{"formula": "AlAu2Ca(100) surface", "sg": "Pnma", "case": "7.5 Å thick layer", "xc": "LDA", "work function [eV]": 4.17}
{"formula": "beta-AgAlO2", "case": "Se at the Ag position (SeAg), 1-in-8 replacement", "xc": "r2SCAN", "energy of substitution [eV]": 2.11}
{"formula": "HfTi4C5", "sg": "C2/m", "xc": "PET-OMat-S (machine-learned potential)", "arithmetic mean of the Voigt and Reuss shear moduli [GPa]": 156.5, "polycrystalline Young's modulus (Hill) [GPa]": 385.4, "polycrystalline Poisson's ratio ν (Hill average)": 0.231, "longitudinal sound velocity v_l (polycrystalline) [km/s]": 8.196, "polycrystalline shear wave velocity [km/s]": 4.847, "θ_D from the mean sound velocity [K]": 725.1}
{"formula": "YAP (AlO3Y)", "case": "Ge at the O position (GeO) (5-fold site), 1-in-24 replacement", "xc": "MACE-MPA-0 (machine-learned potential)", "energy of substitution [eV]": 12.03}
{"formula": "Cu2MgPd9", "sg": "P4/mmm", "case": "Zn at the Cu position (ZnCu), 1-in-8 replacement", "xc": "r²SCAN+SOC", "near-Fermi-level density of states (DOS, window half-width ≈ 0.4 eV) [states/eV per atom]": 0.834}
{"formula": "ClCuSe2", "sg": "P21/c", "xc": "r²SCAN-L", "calculated minimum direct band gap [eV]": 0.767, "experiment": "band gap 1.45 eV"}
{"formula": "CHf3N3Zr3", "sg": "Cm", "case": "Ta at the Hf position (TaHf) (next to 3 N), 1-in-9 replacement", "xc": "MACE-MPA-0 (machine-learned potential)", "energy of substitution [eV]": 0.82}
{"formula": "GeMn2(001) surface", "sg": "I4/mmm", "case": "12.3 Å thick layer", "xc": "HSE06", "largest atomic spin magnetic moment [μB]": 4.338}
{"formula": "YSi3", "sg": "I4/mmm", "case": "In substituting for Y (17-fold site), 1 in 8", "xc": "r2SCAN", "near-Fermi-level density of states (DOS, window half-width ≈ 0.4 eV) [states/eV per atom]": 0.329}
{"formula": "Pb3S2Se(100) surface", "sg": "Immm", "case": "4.2 Å thick layer", "xc": "HSE06", "calculated VBM–CBM gap [eV]": 2.30}
{"formula": "MoO6W", "sg": "Pm", "xc": "HSE06@PBE", "calculated minimum direct band gap [eV]": 4.049}
{"formula": "Al2As7Ga6Sb", "sg": "Cm", "xc": "PBEsol", "hole effective mass m_h* harmonically averaged over directions [m_0]": 0.117}
{"formula": "SnTi2V(110) surface", "sg": "P4/mmm", "case": "11.7 Å thick layer", "xc": "HSE06", "remark": "doubtful: it includes the strain energy of another functional's geometry", "γ_surf [J/m2]": 1.80}
{"formula": "ScZn2Ga2", "sg": "I4/mmm", "case": "(100) surface, 3.9 Å film", "xc": "WC", "calculated VBM–CBM gap [eV]": 0.00}
{"formula": "Gd2Nb2O7P", "sg": "P1", "case": "large pair separation", "xc": "PBEsol", "lattice parameter along the a axis [Å]": 6.908, "cell parameter along the b axis [Å]": 7.055, "c-axis length [Å]": 7.290, "shortest P–P distance [Å]": 2.744}
{"formula": "MoV4", "case": "(0001) thin film, approximately 9 Å thick, {111} in cubic notation", "xc": "vdW-DF3-opt1", "work function [eV]": 3.95}
{"formula": "AlMg2Pd4Y", "sg": "R-3m", "xc": "HSE06", "near-Fermi-level density of states (DOS, window half-width ≈ 0.2 eV) [states/eV per atom]": 0.330}
{"formula": "Al5GaP3Sb3", "sg": "Pmm2", "case": "neutral Al vacancy (VAl) (next to 4 P), 24-atom simulation cell", "xc": "r2SCAN", "remark": "doubtful: the moment doesn't fit the electron count, so bands are partly filled on this k-mesh", "net magnetic moment of the simulation cell (spin only) [μB]": 1.924, "largest atomic spin magnetic moment [μB]": 0.332}
{"formula": "MgS2(001) surface", "sg": "Pa-3", "case": "12.1 Å thick layer", "xc": "HSE06", "calculated VBM–CBM gap [eV]": 3.56}
{"formula": "CoFeMnPd(110) surface", "sg": "P4mm", "case": "7.7 Å thick layer", "xc": "GAM", "near-Fermi-level density of states (DOS, window half-width ≈ 0.2 eV) [states/eV per atom]": 0.809, "spin polarisation of the electronic states near the Fermi level [%]": -62.28, "largest atomic spin magnetic moment [μB]": 4.048}
{"formula": "SrScCuTe3", "sg": "P21/m", "case": "(010) surface, 6.3 Å film", "xc": "MS1", "valence band maximum below the vacuum level [eV]": 4.40}
{"formula": "Co2RuSc3Sn3(10-10) surface", "sg": "P-62m", "case": "12.8 Å thick layer", "xc": "PBEsol", "work function [eV]": 4.05}
{"formula": "C3Sc2W2", "sg": "C2/m", "xc": "HSE06", "calculated VBM–CBM gap [eV]": 0.00}
{"formula": "CaPbSe4Sr2", "sg": "P2/m", "case": "Al at the Pb position (AlPb), 1-in-4 replacement", "xc": "PBEsol+SOC", "net magnetic moment of the simulation cell (spin only) [μB]": 0.996, "largest atomic spin magnetic moment [μB]": 0.205, "maximum absolute m_orb over all atomic sites [μB]": 0.001}
{"formula": "MoS3SeW", "sg": "Cm", "case": "2D sheet, 2L", "xc": "HSE06+D3(BJ)", "calculated minimum direct band gap [eV]": 1.633}
{"formula": "Co2RhSc3(101) surface", "sg": "P4/mmm", "case": "5.9 Å thick layer", "xc": "PBEsol", "nearest-neighbor distance averaged over all atoms [Å]": 2.507, "film thickness (nucleus to nucleus) [Å]": 4.694, "closest atom–atom distance [Å]": 2.435}
{"formula": "Al4CoNi3", "sg": "P4/mmm", "case": "Au at the Co position (AuCo), 1-in-8 replacement", "xc": "PBEsol", "energy of substitution [eV]": 1.05}
{"formula": "BaBiCu(11-20) surface", "sg": "P-6m2", "case": "9.3 Å thick layer", "xc": "r²SCAN+SOC", "γ_surf [J/m2]": 0.63}
{"formula": "CdPb5S6", "sg": "P-3m1", "xc": "DD-PBE0", "calculated largest spacing between adjacent energy levels near the Fermi level [eV]": 0.836, "calculated energy separation between the highest filled and lowest empty states [eV]": 0.836}
{"formula": "GaRhSr2", "sg": "R3m", "xc": "r²SCAN+D3(BJ)", "formation energy per atom [eV per atom]": -0.50}
{"formula": "Ba3CaO9Ta2", "sg": "P-3m1", "case": "W at the Ta position (WTa), 1-in-6 replacement", "xc": "r2SCAN", "energy of substitution [eV]": 3.58}
{"formula": "Se4V5", "sg": "I4/m", "xc": "HSEsol", "near-Fermi-level density of states (DOS, window half-width ≈ 0.4 eV) [states/eV per atom]": 0.426}